DFT results

Crystal	Symmetry	System	Functional	Remark	Result	measured
Ge3Si	Pmma	C substituting for Ge (site 1 of 3), 1 in 24	GFN1-xTB (tight binding)	-	calculated occupied-unoccupied gap 0.000 eV	-
Sr2RuGa	R3m	-	PBEsol	-	E_form -0.16 eV per atom	-
ThCuPO	P4/nmm, tetragonal	-	HSE06	-	electronic DOS in a window of about ±0.2 eV centered on the Fermi energy 0.024 states/eV per atom	-
Y₂NiAl₄Si₂	C2/m, monoclinic	Ni-site Pd (Pd(Ni)), 1 in 4	PBEsol	-	electronic DOS in a window of about ±0.4 eV centered on the Fermi energy 0.326 states/eV per atom	-
Ga₂AlPSb₂	P1, triclinic	P-site As (As(P)) (next to 3 Al and 1 Ga), 1 in 6	r2SCAN	-	substitution energy E_sub 0.00 eV	-
CoCNO2H5Cl2	C2/c	neutral Co vacancy, 48-atom cell	r2SCAN+rVV10	-	mean radial shift ⟨Δr⟩ of the defect's first neighbours (negative if inward) 0.153 Å; maximum atomic displacement in the host lattice 0.447 Å	-
Sr₂SnSbP	Cm, monoclinic	-	PBEsol	-	ΔH_mix relative to Sr₂SnSb₂ (Cmc21) and Sr₂SnP₂ (Cmc21) 26.64 meV/atom	-
GaAl₂BP₄	P3m1, trigonal	-	HSE06	-	a-axis lattice constant 3.690 Å; lattice parameter c 12.34 Å; D_calc 2.949 g/cm3; mean distance to the closest neighbouring atom 2.215 Å; minimum distance between any two atoms 1.984 Å	-
NaAg2PS4	I-42m	-	r2SCAN	-	effective mass of electrons 0.27 m0	-
NdCo2P2	I4/mmm	-	r2SCAN+SOC	-	electronic DOS in a window of about ±0.2 eV centered on the Fermi energy 0.409 states/eV per atom; maximum spin magnetic moment on a single atom 2.679 μ_B; largest single-atom μ_orb (magnitude) 0.568 μ_B	ordered moment = 2.78 μB (for Nd, 2 K, neutron powder diffraction)
Au₂InSn	Pmmn, orthorhombic	(1 0 0) facet, 6.4 Å film	r2SCAN	-	surface energy γ 0.78 J/m2	-
ordered MgSi₀.₅Ge₀.₅O₃	C2/m, monoclinic	-	HSE06	-	D_calc 4.755 g/cm3; mean distance to the closest neighbouring atom 1.866 Å; a-axis lattice constant 9.209 Å; b 2.742 Å; lattice parameter c 6.787 Å; β (conventional cell) 91.52 °	-
CuIrS2	C2/m	(100) surface, 5.8 Å film	PBEsol	doubtful: the cells may differ in a second way, such as a distortion that only some of them made, so their differences needn't come from the stated change	calculated direct band gap 0.477 eV	-
CaAgZn₄	F4̄3m, cubic	Ca-site Sc (Sc(Ca)), 1 in 4	HSE06	doubtful	substitution energy E_sub -0.19 eV	-
CuAlSeTe	Cc, monoclinic	-	HSE06	-	minimum distance between any two atoms 2.419 Å	-
Ti₂NbZn	P4/mmm, tetragonal	neutral Zn on the Ti site (Zn(Ti)), 32-atom cell, from the pure elements	HSE06	doubtful: it includes the strain energy of another functional's geometry	defect formation energy 0.11 eV	-
LaRhGe	-	film with its surfaces parallel to the (112̄0) planes, about 8 Å thick (on the ordered crystal's own axes), with Pb for the outermost Ge	vdW-DF2	-	E_vac − EF 4.26 eV	-
PtCu	Pmc21	Pd substituting for Pt (next to 9 Cu and 3 Pt), 1 in 12	r2SCAN+SOC	doubtful: it includes the strain energy of another functional's geometry	substitution energy E_sub 0.06 eV	-
Fe₄Rh₅Zn	P4/mmm, tetragonal	-	PBEsol	-	polycrystalline transverse sound velocity 3.016 km s⁻¹; elastic-constant Debye temperature TD 426.9 K	-
TaCo	P6₃/mmc, hexagonal	neutral Co on the Ta site (Co(Ta)) (16-fold site), 36-atom cell, Co-rich	PBEsol	-	defect formation energy 0.36 eV	-
Pt₄Pd₅Zn₄	-	film with its surfaces parallel to the (110) planes, about 14 Å thick (on the ordered crystal's own axes), with Ir for the outermost Pt	r2SCAN	-	calculated bandgap 0.00 eV	-
La₂Se₃	P2₁/m, monoclinic	neutral missing Se atom (v(Se)) (6-fold site), 30-atom cell	r2SCAN+D3(BJ)	doubtful: a label or description may not fit the structure that was computed	calculated largest eigenvalue gap in the neighborhood of the Fermi level 1.034 eV	undoped La2Se3 (I-43d): band gap = 2.3 eV
SrGeV₂O₈	P3̄, trigonal	neutral missing vanadium atom (Va(V)), 36-atom cell, from the pure elements	HSE06	doubtful: it includes the strain energy of another functional's geometry	defect formation energy 12.41 eV	-
Zr₂TaSe₆	C2/m, monoclinic	2D form, 1 layer	LDA	-	E_vac − EF 5.25 eV	-
Au₁₃Cu₃	Amm2, orthorhombic	Au-site Hg (Hg(Au)) (site 4 of 7), 1 in 26	HSE06	-	substitution energy E_sub 0.01 eV	-
CaHfIr	P4/nmm, tetragonal	-	r2SCAN	-	V/N 24.4 Å³ per atom	-
half-Heusler ZrPdGe	F-43m	-	mTASK	-	calculated direct band gap 1.871 eV	-
m-LaVO₄	-	-	HSE06	-	calculated largest eigenvalue gap in the neighborhood of the Fermi level 5.133 eV; calculated occupied-unoccupied gap 5.133 eV	band gap = 3.5 eV (monoclinic monazite, powder)
CaGa₂Al	Pnma, orthorhombic	(0 0 1) facet, 11.2 Å film	WC	doubtful: it includes the strain energy of another functional's geometry	surface energy γ 0.98 J/m2	-
CsLiCd₃O₄	Cm, monoclinic	neutral missing O atom (v(O)) (site 3 of 4), 27-atom cell, from the pure elements	PBEsol	-	defect formation energy 2.98 eV	-
Sn₂ZnO₃	Pmmn, orthorhombic	neutral missing O atom (v(O)) (next to 3 Sn and 1 Zn), 24-atom cell	LDA	-	calculated largest eigenvalue gap in the neighborhood of the Fermi level 0.309 eV; calculated occupied-unoccupied gap 0.309 eV	-
BaAs₃	P2₁/c, monoclinic	(0 1 0) facet, 15.7 Å film	rev-vdW-DF2	doubtful: it includes the strain energy of another functional's geometry	surface energy γ 0.57 J/m2	-